Compound, Symmetry, System, Functional, Remark, Result, expt.
monoclinic MgSr₃Ba₄Ge₄, "Pm, No. 6", fixed Ba₄Sr₃MgSi₄ cell, r2SCAN0, -, calculated lowest direct bandgap 1.272 eV, -
GaAl2B2P4N, Imm2, -, hybrid DFT (HSE06), -, calculated lowest direct bandgap 1.416 eV, -
rhombohedral ordered In₀.₆₂₅Al₀.₃₇₅P₀.₅Sb₀.₅, "R3m, No. 160", "biaxial ε∥ = +1.6%, (0001) plane", HSEsol, -, calculated lowest direct bandgap 0.213 eV; strain energy Es 5.647 meV/atom; mean in-plane stress (negative in compression) 2.010 GPa, -
monoclinic SiO₂, "P2₁, No. 4", applied [100]–[010] shear of +1.5%, MS0, -, calculated lowest direct bandgap 6.244 eV, "unstrained SiO2 (P42/mnm): optical gap = 8.75 eV (single crystal, 290 K, optical absorption threshold)"
Cs4CdAs2, R-3m, -, DFT (PBEsol), -, calculated lowest direct bandgap 0.921 eV, -
orthorhombic ordered Cd₀.₅Zn₀.₅S₀.₅Se₀.₅, "Pmm2, No. 25", -, PBE0, -, calculated lowest direct bandgap 2.684 eV, "Cd0.5Zn0.5S0.5Se0.5 (wurtzite, P63mc): band gap = 2.45 eV (film, 300 K, optical transmission)"
rhombohedral TiNBr, "R-3m, No. 166", fixed ZrNBr cell, DSH, -, calculated lowest direct bandgap 2.858 eV, -
Ga6AsP5, C222, +1.6% uniaxial strain along [010], hybrid DFT (HSE06), -, calculated lowest direct bandgap 2.148 eV, -
rhombohedral PdSrCl₆, "R-3m, No. 166", -, HSE06+D3, doubtful: it relaxed to a cell whose proportions differ from the given one's by over 8%, calculated lowest direct bandgap 2.124 eV, -
trigonal Cd₂CaP₂, "P-3m1, No. 164", "biaxial ε∥ = +1%, (0001) plane", PBE0@PBE, -, calculated lowest direct bandgap 2.225 eV, "unstrained Cd2CaP2 (P-3m1): band gap = 1.58 eV (powder, photoluminescence)"
Na2Se, Cmcm, on the lattice of Ag2Se, hybrid DFT (HSE06), -, calculated lowest direct bandgap 2.666 eV, -
rhombohedral ordered Na₀.₅Li₀.₅GeCl₃, "R3, No. 146", -, DD-RSH-CAM, -, calculated lowest direct bandgap 5.134 eV, -
tetragonal UNa₄O₅, "I4/m, No. 87", [001] axis strained uniaxially by +0.75%, hybrid DFT (HSE06), -, calculated lowest direct bandgap 4.176 eV, -
AuAlS2, I-42d, -, hybrid DFT (HSE06), -, calculated lowest direct bandgap 1.934 eV, -
triclinic C₂₄H₁₀F₂₄N₁₀Ir₂, "P-1, No. 2", -, hybrid DFT (HSE06), -, calculated lowest direct bandgap 4.299 eV, -
Ga7As3Sb4, R3, -, HSEsol, -, calculated lowest direct bandgap 0.823 eV, -